Simulation summary

According to DFT-PBEsol, a (001)-oriented film of VHfGe (slab thickness of about 7 Å, indexed in the ordered cell, Ge atoms nearest the surface replaced with Ga) has an electronic density of states near the Fermi level (within about 0.2 eV) of 0.725 states/eV per atom.

According to optB86b-vdW, B2 ruthenium monoaluminide has a calculated band gap of 0.00 eV. Measurements on RuAl (Pm-3m) find a band gap of 0 eV (metallic, no gap).

According to HSE06@PBE, a 2D sheet of GaInSe$_2$ (Cm) (1-layer slab) has a calculated band gap of 2.56 eV.

At the rev-vdW-DF2 level, CdCl2-type nickel diiodide (R-3m) (remark: not the ground state) shows a V/N of 28.9 Å³ per atom.

According to DFT (LDA), a Cr-for-Mo substitution ($\mathrm{Cr_{Mo}}$) in MoNbSe$_4$ (P-6m2) (1 out of 4) (remark: doubtful) has an electronic density of states near the Fermi level (within about 0.4 eV) of 0.413 states/eV per atom.

According to PET-MAD-S 1.6 (machine-learned potential), the (100) face of Bi$_2$O$_2$Te (bismuth oxytelluride) (I4/mmm) (slab thickness = 7.9 Å) has a specific surface energy of 0.47 J/m^2.

At the SCAN level, the neutral Nb vacancy ($\mathrm{V_{Nb}}$) in B1 niobium(IV) carbide (32-site supercell) shows an electronic density of states near the Fermi level (within about 0.4 eV) of 0.332 states/eV per atom.

At the DFT-PBEsol level, a neutral Ti vacancy in TiO2 (P6422) (27-atom cell) shows a net μ$_{spin}$ per cell of 1.997 μ_B and a max. atomic spin moment m$_s$ of 0.374 μ_B.

According to HSE06@PBE, the (010) surface of InGaAlP3 (Imm2) (7.9 Å film) has an IP of 5.81 eV.

According to DFT-PBE, a Bi-for-Ge substitution ($\mathrm{Bi_{Ge}}$) in In$_2$ZnGeO$_6$ (R-3) (1 out of 4) (remark: doubtful) has a net μ$_{spin}$ per cell of 0.481 μ_B and a max. atomic spin moment m$_s$ of 0.086 μ_B.

At the DFT-r2SCAN level, the Ta$_2$ZrC$_3$(010) surface (Pmmn) (slab thickness = 9.1 Å) shows a vacuum work function of 3.38 eV.

At the PBE+D3(BJ) level, a 2D sheet of SnHfSe$_4$ (P2/m) (2-layer slab) shows a nearest-neighbor distance averaged over all atoms of 2.686 Å, a thickness t measured between outermost atomic centres of 9.347 Å and an average layer-to-layer distance of 6.145 Å.

At the DFT-PBEsol level, α-cristobalite germanium oxide (P4$_1$2$_1$2) shows a lattice parameter along the a axis of 4.983 Å and a cell parameter along the c axis of 7.190 Å. In the lab, it shows a = 4.99, c = 7.06 Å (α-cristobalite type).

At the DFT-r2SCAN level, the (100) surface of BiSi2NbO8 (I-4m2) (3.4 Å film) shows a specific surface energy of 0.80 J/m^2.

According to DFT-r2SCAN, neutral antisite Cu on the Ti sublattice ($\mathrm{Cu_{Ti}}$) (next to 8 Al and 4 Ti) in AlCuTi$_2$ (P4/mmm) (vs. pure elements, 32 atoms/cell) (remark: doubtful: it includes the strain energy of another functional's geometry) has an E$_f$ of 0.74 eV.

At the PBE+D3(BJ) level, a 2D sheet of CuAuO$_4$F$_2$ (C2) (2-layer slab) shows a nearest-neighbor distance averaged over all atoms of 1.630 Å, a thickness t measured between outermost atomic centres of 6.335 Å and an average layer-to-layer distance of 4.233 Å.